{"compound": "WMoS4", "system": "ultrathin sheet, uniaxial strain of +1.5% parallel to the shortest primitive vector, no Poisson relaxation", "method": "GFN1-xTB (tight binding)", "electron effective mass [electron masses]": 0.47}
{"compound": "hexagonal In2SbBr", "space_group": "No. 187", "method": "PBE+D3", "density of states within about 0.2 eV of the Fermi level [states/eV per atom]": 0.433}
{"compound": "tetragonal ZrTiO4", "space_group": "No. 115", "method": "PBEsol", "volume [Å³ per atom]": 10.4}
{"compound": "trigonal Hf3Mo2CrN6", "space_group": "No. 156", "method": "SevenNet-l3i5 (machine-learned potential)", "remark": "not the ground state", "elastic constant C44 [GPa]": 84.40, "Poisson's ratio (Hill average)": 0.310, "longitudinal speed of sound in a polycrystal [km/s]": 5.832, "transverse speed of sound in a polycrystal [km/s]": 3.058, "elastic Debye temperature [K]": 460.2}
{"compound": "triclinic SnSiGe2O8", "space_group": "No. 2", "method": "PBEsol", "electron effective mass [electron masses]": 0.22}
{"compound": "orthorhombic Al3As2Sb", "space_group": "No. 44", "system": "+1% uniaxial strain parallel to [010]", "method": "PBEsol", "energy relative to the unstrained cell [meV/atom]": 0.699, "uniaxial stress, positive in tension [GPa]": 0.920}
{"compound": "ThCr2Si2-type BaFe2As2", "system": "under biaxial strain of +3% in the (001) plane, other dimensions fixed", "method": "PET-OMAD-S (machine-learned potential)", "energy relative to the unstrained cell [meV/atom]": 20.35, "mean in-plane stress, positive in tension [GPa]": 5.267}
{"compound": "tetragonal Li2MgI4", "space_group": "No. 111", "method": "HSE06", "calculated smallest direct gap [eV]": 4.660}
{"compound": "trigonal Mg3SbBi", "space_group": "No. 156", "system": "(0001) plane strained biaxially by -0.8%", "method": "PBE", "volume [Å³ per atom]": 27.7}
{"compound": "tetragonal MgSnO2", "space_group": "No. 99", "method": "r2SCAN+rVV10", "calculated smallest direct gap [eV]": 2.444}
{"compound": "orthorhombic RuRhCo2Al4", "space_group": "No. 25", "system": "-0.8% uniaxial strain parallel to [010]", "method": "PET-OMat-S (machine-learned potential)", "volume [Å³ per atom]": 12.6}
{"compound": "trigonal Cd3S2Se", "space_group": "No. 164", "method": "PBEsol", "density of states at the Fermi level [states/eV per atom]": 0.115}
{"compound": "monoclinic SnPtS4", "space_group": "No. 10", "method": "HSE06", "calculated smallest direct gap [eV]": 1.724}
{"compound": "2H-SiC", "space_group": "P63mc", "system": "started as wurtzite", "method": "PBE", "volume [Å³ per atom]": 10.7, "lab value": "volume 10.34 Å³/atom (diffraction)"}
{"compound": "cubic LuVO3", "space_group": "No. 221", "method": "PBEsol", "volume [Å³ per atom]": 10.6}
{"compound": "VSeTe", "system": "sheet, on the lattice of MoSeTe", "method": "PBE", "remark": "doubtful", "electron affinity [eV]": 5.23}
{"compound": "rhombohedral Cs2BiPb3", "space_group": "No. 166", "method": "PBE", "remark": "doubtful", "density of states within about 0.2 eV of the Fermi level [states/eV per atom]": 0.545}
{"compound": "In3P2Sb", "space_group": "C2221", "method": "PBEsol", "density [g/cm³]": 5.191, "mean distance to the nearest neighbour [Å]": 2.595, "lattice constant a [Å]": 6.102, "lattice constant b [Å]": 18.17, "lattice constant c [Å]": 6.095}
{"compound": "rhombohedral Mg3IrFeO6", "space_group": "No. 167", "method": "PBE+U", "volume [Å³ per atom]": 10.7}
{"compound": "rhombohedral Zr2CSi", "space_group": "No. 166", "method": "revPBE", "formation energy [eV per atom]": -0.74}
{"compound": "rhombohedral La2TiScO6", "space_group": "No. 148", "method": "PBE", "volume [Å³ per atom]": 13.0}
{"compound": "rhombohedral ScYO3", "space_group": "No. 167", "system": "cell parameters taken from ScLuO3", "method": "HSE06+D3(BJ)", "calculated band gap [eV]": 5.18, "lab value": "ScYO3 (phase not stated): band gap 5.8 eV (film, co-sputtered on Ge)"}
{"compound": "monoclinic GaB5P6", "space_group": "No. 8", "method": "PBE", "volume [Å³ per atom]": 13.1}
{"compound": "tetragonal Ba3ZrHf2O9", "space_group": "No. 123", "method": "r2SCAN", "calculated band gap [eV]": 3.86}
{"compound": "orthorhombic Sc2In3AlN6", "space_group": "No. 25", "system": "at a pressure of 4 GPa", "method": "AM05", "electron effective mass [electron masses]": 0.15}
{"compound": "monoclinic Zn6STe5", "space_group": "No. 8", "method": "LDA", "electron effective mass [electron masses]": 0.09}
{"compound": "tetragonal CdTe", "space_group": "No. 139", "method": "HSEsol", "calculated band gap [eV]": 0.00, "lab value": "CdTe (F-43m): band gap 1.45 eV (bulk)"}
{"compound": "Ta2O5", "space_group": "Pmm2", "system": "+2.25% shear strain between [001] and [100]", "method": "optB88-vdW", "hole mass (harmonic mean over directions) [m_e]": 1.809, "energy relative to the unstrained cell [meV/atom]": 1.356, "shear stress [GPa]": 1.539}
{"compound": "cubic MnLi2Sn", "space_group": "No. 225", "method": "PW91", "density of states within about 0.2 eV of the Fermi level [states/eV per atom]": 0.514, "mean Fermi velocity [10⁵ m/s]": 4.994, "spin polarisation near the Fermi level [%]": -43.88, "largest spin moment on one atom [μB]": 4.145}
{"compound": "monoclinic ZrSiO4", "space_group": "No. 3", "system": "cell parameters taken from TiSiO4", "method": "r2SCAN", "calculated smallest direct gap [eV]": 5.510}
{"compound": "α-quartz GeO2", "system": "(10-10) plane strained biaxially by +2%", "method": "PBE", "energy relative to the unstrained cell [meV/atom]": 2.645, "mean in-plane stress, positive in tension [GPa]": 1.688}
{"compound": "orthorhombic LiC", "space_group": "No. 71", "system": "(001) plane strained biaxially by +4.5%", "method": "SCAN", "remark": "without LO-TO splitting", "highest zone-center phonon [cm⁻¹]": 1910, "lab value": "unstrained LiC (Immm): highest zone-centre phonon 1872 cm⁻¹ (powder, Raman at room temperature)"}